monoclinic C2KN3 in P2/c by the Bethe-Salpeter equation (on r2SCAN's bands) -> binding energy of the lowest singlet exciton by the Bethe-Salpeter equation 1.598 eV, height of the first bright exciton above the lowest singlet 0.000 meV, total oscillator strength of the first bright exciton 6.68 per nm³, best-polarised oscillator strength of the first bright exciton 20.0 per nm³, height of the lowest singlet exciton above the lowest triplet 741.9 meV
Er2Pd6Be in Fm-3m by PBEsol, quasi-harmonic to first order -> mean linear thermal expansion at 300 K by PBEsol 11.2 10⁻⁶/K, mean linear thermal expansion from 300 to 1000 K by PBEsol 11.9 10⁻⁶/K, mean Grüneisen parameter at 300 K by PBEsol 2.04, thermal pressure coefficient at 300 K by PBEsol 4.98 MPa/K
β-CuI in P-3m1, non-spin-polarized by r2SCAN+D4 -> density 5.96 g/cm³; vs measured: CuI (marshite, F-43m): density 5.63 g/cm³
hexagonal Pt2SbTe in P-6m2 by r2SCAN+rVV10 -> volume 21 Å³ per atom
K3TbF6 in R3 by DFT (r2SCAN) -> electronic permittivity 1.92, lowest optical vibration at Γ 92 cm⁻¹, highest vibration at Γ, with the longitudinal shift 466 cm⁻¹, mean frequency of the polar vibrations 151 cm⁻¹
Zn4P2Se in R-3m by r2SCANh -> magnetic moment 0.0 μB per atom
orthorhombic I2Te2Zn3 in Pmn21 by r2SCAN+D4 -> calculated least direct gap 1.56 eV
half-Heusler RhSnTi by r2SCAN+rVV10 -> largest atomic moment 0.64 μB, magnetisation 0.20 T, size of the spin polarisation at Fermi level 80 %, lead of parallel spins over the best other order 29 meV per magnetic atom
imiterite (Ag2HgS2) in P21/c by DFT (r2SCAN) -> calculated band gap 0.9 eV
tetragonal CsN3 in I4/mcm, temperature: 300 by PET-OMAD, anharmonic (SCPH), static frequency at 300 K (on a structure that the potential relaxed and DFT didn't) -> static frequency of the lowest optical mode at Γ at 300 K by SCPH in a learned potential 46 cm⁻¹
tetragonal As2Cd2Ra in I4/mmm by DFT (r2SCAN) -> formation energy -0.7 eV per atom
monoclinic F4Zr by DFT (r2SCAN) -> volume 12 Å³ per atom; vs measured: F4Zr (P42/m): volume 12.04 Å³/atom (293 K, diffraction)
trigonal Al2Mg2Se5 in P-3m1 by r2SCAN+rVV10 -> formation energy -1.2 eV per atom
W5SiB2 in I4/mcm by r2SCAN, from the optical spectrum -> plasma energy of the free electrons 5.19 eV
ilmenite-type O3SbTl by r2SCAN+rVV10 -> density-of-states mass of the electrons 4.17 mₑ, electron mass in the lightest direction 1.10 mₑ, electron mass in the heaviest direction 2.41 mₑ, electrons' distance to the next band at their edge 2.10 eV, density-of-states mass of the holes 0.86 mₑ, hole mass in the lightest direction 0.70 mₑ
Pa3Mo in Fm-3m by DFT (r2SCAN) (remark: the magnetic order is undecided) -> magnetic moment 0.3 μB per atom
BaAuTl2Bi in I4mm by DFT (r2SCAN) -> magnetic moment 0.0 μB per atom
orthorhombic AlCSc in Cmcm by phonons alone in PBEsol, at 300 K -> mean free path of electrons at 300 K 23.8 nm
hexagonal Hf2OsV3 in P63/mmc by r2SCAN, for the best-conducting or the mean polarisation -> energy of the lowest plasmon for the best-conducting or the mean polarisation 19.98 eV
cubic CuIrRhSn in F-43m by DFT-PBEsol -> volume 15 Å³ per atom
trigonal Li4Si in P-3m1 by DFT (r2SCAN) -> magnetic moment 0.0 μB per atom
trigonal P2S6SnTl2 in P-3 by DD-r2SCANH with spin-orbit coupling -> calculated band gap 1.3 eV
tetragonal Y2CH in I41/amd by DFT (r2SCAN) -> largest atomic moment 0.11 μB, magnetisation 0.15 T, size of the spin polarisation at Fermi level 25 %
cubic Ba2BiLuO6 in Fm-3m by hybrid DFT (HSE06) -> formation energy -2.5 eV per atom